DFT results

KNa (Pm-3m, No. 221) was studied in GGA-PBEsol, where its average DOS within approximately ±0.4 eV of the Fermi level equals 0.599 states/eV per atom, its G_Hill equals 2.30 GPa, its Hill-averaged Young's modulus equals 6.03 GPa, its maximum phonon frequency at Γ (simulation cell) equals 105.5 1/cm, its ΔH_mix from the Im-3m end members Na and K equals 18.88 meV atom⁻¹ and its longitudinal sound velocity v_l (polycrystalline) equals 2.918 km s⁻¹.
When ScAl3 (Pm-3m) is measured, the shear modulus is 68 GPa and the Young's modulus is 166 GPa (L1_2, 298 K). Within GGA-PBEsol, L12 ScAl3 (Pm-3m) is found to have an average DOS within approximately ±0.4 eV of the Fermi level of 0.329 states/eV per atom, a G_Hill of 75.42 GPa, a Hill-averaged Young's modulus of 177.7 GPa, a second-order elastic constant C11 of 189.6 GPa, a second-order elastic constant C12 of 43.09 GPa and a second-order elastic constant C44 of 76.88 GPa.
Within GGA-PBEsol, HfSc3N4 (Pm-3m) (remark: doubtful) is found to have an average DOS within approximately ±0.4 eV of the Fermi level of 0.143 states/eV per atom.
CsCl-type RuAl was studied in r²SCAN, where its average DOS within approximately ±0.4 eV of the Fermi level equals 0.701 states/eV per atom, its Drude ħω_p (rms average over x, y and z) equals 8.037 eV and its bulk resistivity × MFP, directional mean equals 5.543 10⁻¹⁶ Ω m².
Within GGA-PBEsol, TaV3 (Fm-3m, No. 225) is found to have an average DOS within approximately ±0.4 eV of the Fermi level of 1.550 states/eV per atom, a maximum phonon frequency at Γ (simulation cell) of 249.6 1/cm and a ΔH_mix from the Im-3m end members V and Ta of 47.34 meV atom⁻¹.
Ni2RuGa3 (P-3m1, No. 164) was studied in LDA, where its average DOS within approximately ±0.4 eV of the Fermi level equals 0.554 states/eV per atom.
Within r²SCAN, TiAl2B6 (R-3m, No. 166) is found to have an average DOS within approximately ±0.4 eV of the Fermi level of 0.219 states/eV per atom and an E_mix (ref. TiB2 and AlB2, both P6/mmm) of 59.71 meV atom⁻¹.
rock-salt ScAs (Fm-3m, No. 225) was studied in LDA, where its average DOS within approximately ±0.4 eV of the Fermi level equals 0.153 states/eV per atom, its G_Hill equals 60.59 GPa, its Hill-averaged Young's modulus equals 151.2 GPa, its second-order elastic constant C11 equals 230.9 GPa, its second-order elastic constant C12 equals 34.30 GPa and its second-order elastic constant C44 equals 43.36 GPa.
Within RPBE, rock-salt ZrN is found to have an average DOS within approximately ±0.4 eV of the Fermi level of 0.319 states/eV per atom.
ZrNb3C4 (Pm-3m, No. 221) was studied in GGA-PBEsol, where its average DOS within approximately ±0.4 eV of the Fermi level equals 0.334 states/eV per atom and its maximum phonon frequency at Γ (simulation cell) equals 657.4 1/cm.
Hf3ScB8 (P6/mmm, No. 191) was studied in GGA-PBEsol, where its average DOS within approximately ±0.4 eV of the Fermi level equals 0.138 states/eV per atom, its G_Hill equals 253.7 GPa, its Hill-averaged Young's modulus equals 568.7 GPa, its second-order elastic constant C11 equals 612.0 GPa, its second-order elastic constant C12 equals 56.32 GPa and its second-order elastic constant C13 equals 112.4 GPa.
Within r²SCAN, AlB2-type TiB2 (P6/mmm) is found to have an average DOS within approximately ±0.4 eV of the Fermi level of 0.121 states/eV per atom.
Measurements on HfN (Fm-3m) find a plasma energy of 8.01 eV (film, 295 K, Drude-Lorentz fit to published optical spectra). Within GGA-PBE, rock-salt HfN is found to have an average DOS within approximately ±0.4 eV of the Fermi level of 0.305 states/eV per atom, a Drude ħω_p (rms average over x, y and z) of 9.144 eV and a bulk resistivity × MFP, directional mean of 6.614 10⁻¹⁶ Ω m².
rock-salt YSe (Fm-3m) was studied in GGA-PBE, where its average DOS within approximately ±0.4 eV of the Fermi level equals 0.461 states/eV per atom.
Within LDA, CsCl-type IrAl (remark: doubtful) is found to have an average DOS within approximately ±0.4 eV of the Fermi level of 0.257 states/eV per atom.
hexagonal close-packed Al was studied in PBE+D3, where its average DOS within approximately ±0.4 eV of the Fermi level equals 0.400 states/eV per atom.
Hf4CN3 (Pm-3m, No. 221) was studied in LDA (remark: doubtful), where its average DOS within approximately ±0.4 eV of the Fermi level equals 0.255 states/eV per atom.
L12 Pt3Zn (Pm-3m, No. 221) was studied in LDA, where its average DOS within approximately ±0.4 eV of the Fermi level equals 0.765 states/eV per atom.
B19 MgCd was studied in GGA-PBEsol, where its average DOS within approximately ±0.4 eV of the Fermi level equals 0.297 states/eV per atom, its G_Hill equals 22.15 GPa, its Hill-averaged Young's modulus equals 58.10 GPa, its polycrystalline Poisson's ratio ν (Hill average) equals 0.311, its longitudinal sound velocity v_l (polycrystalline) equals 3.819 km s⁻¹ and its transverse sound velocity v_t of the polycrystalline aggregate equals 1.998 km s⁻¹.
As measured, ZrC (Fm-3m) has a shear modulus of 162 GPa (298 K), a Young's modulus of 407 GPa (cubic, 293 K, polycrystal average from single-crystal data), a C11 of 472 GPa (cubic, single crystal, 298 K), a C12 of 100 GPa (rock salt (B1)) and a C44 of 159 GPa (rock salt, single crystal). B1 ZrC was studied in GGA-PBEsol, where its average DOS within approximately ±0.4 eV of the Fermi level equals 0.163 states/eV per atom, its G_Hill equals 170.0 GPa, its Hill-averaged Young's modulus equals 411.4 GPa, its second-order elastic constant C11 equals 496.0 GPa, its second-order elastic constant C12 equals 107.1 GPa and its second-order elastic constant C44 equals 155.3 GPa.
rock-salt NbC (Fm-3m) was studied in WC, where its average DOS within approximately ±0.4 eV of the Fermi level equals 0.359 states/eV per atom.
Within r²SCAN, Pb (Fm-3m) (remark: doubtful) is found to have an average DOS within approximately ±0.4 eV of the Fermi level of 0.469 states/eV per atom.
Within rSCAN, NbW (Pm-3m, No. 221) is found to have an average DOS within approximately ±0.4 eV of the Fermi level of 0.605 states/eV per atom.
Within LAK, W is found to have an average DOS within approximately ±0.4 eV of the Fermi level of 0.371 states/eV per atom.